NaBiS2 (Fdd2), (100) surface, 6.1 Å film
functional: GGA-PBE
calculated direct band gap: 1.006 eV
experiment: NaBiS2 (alloy, Fm-3m): band gap = 1.4 eV (nanostructure, optical absorption)